Calculated properties

amorphous Si3N4, N vacancy; HSE06 (remark: this method missed its lab check in oxides; a learned potential made the glass; only 4 of 12 sites gave a value); trap level σ over sites (vertical transition +2 → +1, energies from Ev) 1.10 eV
ordered Mg₀.₅Cd₀.₅O (Cm), Cdᵢ; r2SCAN with HSE06 band edges (remark: further charges may be stable); transition level ε(+/2+) measured from the VBM 2.17 eV; transition level ε(+/2+) measured down from the CBM 0.25 eV; transition level ε(0/+) measured from the VBM 2.36 eV; transition level ε(0/+) measured down from the CBM 0.06 eV
chalcopyrite copper indium telluride, lattice parameters and atomic positions from r2SCAN+rVV10; r2SCAN+rVV10 with independent particles and G0W0's gap; electronic dielectric constant 10.4 [measured: electronic permittivity 9.2 (298 K)]
scheelite-type lutetium orthovanadate (I4₁/a), Cl_O, optimal growth conditions for forming the defect; r2SCAN with HSE06 band edges (remark: further charges may be stable); energy of formation for net charge +1 with the electron chemical potential at the VBM -1.13 eV
film of tetragonal WSi₂(001) on rhombohedral CuRhO₂(101̄4); r2SCAN+rVV10; interfacial dipole -0.99 eV
Cu₂FeInSe₄ (I4̄2m); r2SCAN; square root of the per-axis mean-square displacement (MSD) of Cu at 298 K 0.133 angstrom; square root of the per-axis mean-square displacement (MSD) of Fe at 298 K 0.106 angstrom; square root of the per-axis mean-square displacement (MSD) of In at 298 K 0.114 angstrom; square root of the per-axis mean-square displacement (MSD) of Se at 298 K 0.106 angstrom
NbV₅Ir₂ (P4̄m2); r2SCAN; electric field gradient (EFG) Vzz at iridium nuclei -0.71 ×10²¹ V/m²; iridium electric field gradient (EFG) asymmetry parameter 0.97
MgBe2P2 (P-3m1); HSE06 + SOC; Sa (undoped, 600 K) -162 uV/K
monoclinic strontium metaniobate, Nbᵢ, optimal growth conditions for forming the defect; r2SCAN with HSE06 band edges (remark: further charges may be stable); energy of formation for net charge +5 with the electron chemical potential at the VBM -16.16 eV; energy of formation for net charge +4 with the electron chemical potential at the VBM -12.55 eV; energy of formation for net charge +3 with the electron chemical potential at the VBM -9.30 eV; energy of formation for net charge +2 with the electron chemical potential at the VBM -5.62 eV; energy of formation for net charge +1 with the electron chemical potential at the VBM -1.78 eV
Zn₂WO₄ (C2/c), W_Zn; r2SCAN with HSE06 band edges; transition level ε(2-/0) measured from the VBM 1.58 eV; transition level ε(2-/0) measured down from the CBM 0.29 eV; transition level ε(3-/2-) measured from the VBM 1.61 eV; transition level ε(3-/2-) measured down from the CBM 0.26 eV
Ag₂GeS₃ (Cmc2₁), using the r²SCAN-relaxed structure; G0W0@PBE; theoretical band gap 1.69 eV [measured: band gap 1.98 eV (optical absorption edge)]
Mg₃Pd₂AuGa₃ (P6̄2m); r2SCAN; electric field gradient (EFG) Vzz at gold nuclei 20.8 ×10²¹ V/m²; gold electric field gradient (EFG) asymmetry parameter 0.00; modulus of the gold nuclear quadrupole coupling e²Qq/h 276 MHz; position of the highest-frequency peak in the gold NQR spectrum 138 MHz